First-principles data

ordered In$_{0.5}$Ga$_{0.5}$N [P-4m2]
functional: DFT (PBE)
c$_{33}$: 202.7 GPa
c$_{44}$: 100.9 GPa
Poisson's ratio from the Hill-averaged bulk and shear moduli: 0.284
H$_V$ (empirical estimate): 10.83 GPa
polycrystalline P-wave velocity: 6.101 km s⁻¹
v$_t$ (polycrystal): 3.350 km s⁻¹

ordered Ta$_{0.75}$Nb$_{0.25}$N [Pmm2]
functional: PET-OMat-S (machine-learned potential)
atomic volume: 11.0 A^3/atom

ordered In$_{0.5}$Ga$_{0.5}$As [P3m1]
functional: r2SCAN meta-GGA
remark: doubtful: so small a gap may close between the k-points
computed band gap: 0.07 eV
lab value: In0.5Ga0.5As (alloy): band gap = 0.8 eV (polycrystal, 100 K, direct, n = 5e16 to 2.5e18 cm-3, photoconductivity)

SrSc$_2$ZrO$_6$ [I-42m]
functional: rigid-ion Morse (force field)
remark: without LO-TO splitting
ω$_{max}$(Γ): 889 cm-1

MnHfO$_2$Br$_2$ [Cmm2]
functional: rev-vdW-DF2
E$_{form}$: -2.20 eV/atom

BaTaO$_3$ [Pm-3m], -2% isotropic strain within the (001) plane
functional: DFT (PBE)
DOS near E$_F$ (about ±0.2 eV): 0.223 states/eV per atom

Sr$_2$ZrSnO$_6$ [C2/m]
functional: DFT-LDA
remark: without LO-TO splitting
ω$_{max}$(Γ): 791 cm-1

ZnPb$_3$O$_4$ [P4mm]
functional: PBE+D3(BJ)
computed band gap: 1.57 eV

GaAlB2N4 [P-6m2]
functional: DFT-LDA
harmonic mean of the directional hole effective masses: 0.538 m_e

ScGa2Al2N5 [C2/m]
functional: DFT (PBE)
computed band gap: 2.09 eV

BaSr$_2$Ti$_3$O$_9$ [P-3m1]
functional: rigid-ion Morse (force field)
atomic volume: 12.3 A^3/atom

PtAu [P-6m2]
functional: SevenNet-l3i5 (machine-learned potential)
atomic volume: 16.9 A^3/atom

boron arsenide (BAs) [P6$_3$/mmc]
functional: rev-vdW-DF2
atomic volume: 18.3 A^3/atom
lab value: BAs (F-43m): volume = 13.63 Å³/atom (diffraction)

SnPtS$_4$, isolated sheet, in-plane ε$_{xx}$ = ε$_{yy}$ = +0.5%
functional: DFT (PBE)
computed smallest valence-to-conduction band gap at the same k-point: 1.720 eV

HfWNi$_2$ [Pmmm]
functional: DFT (PBEsol)
E$_{form}$: -0.09 eV/atom

Li$_2$PbHfSe$_4$ [Pmm2], under 3 GPa pressure
functional: HSE06@PBE
computed band gap: 0.83 eV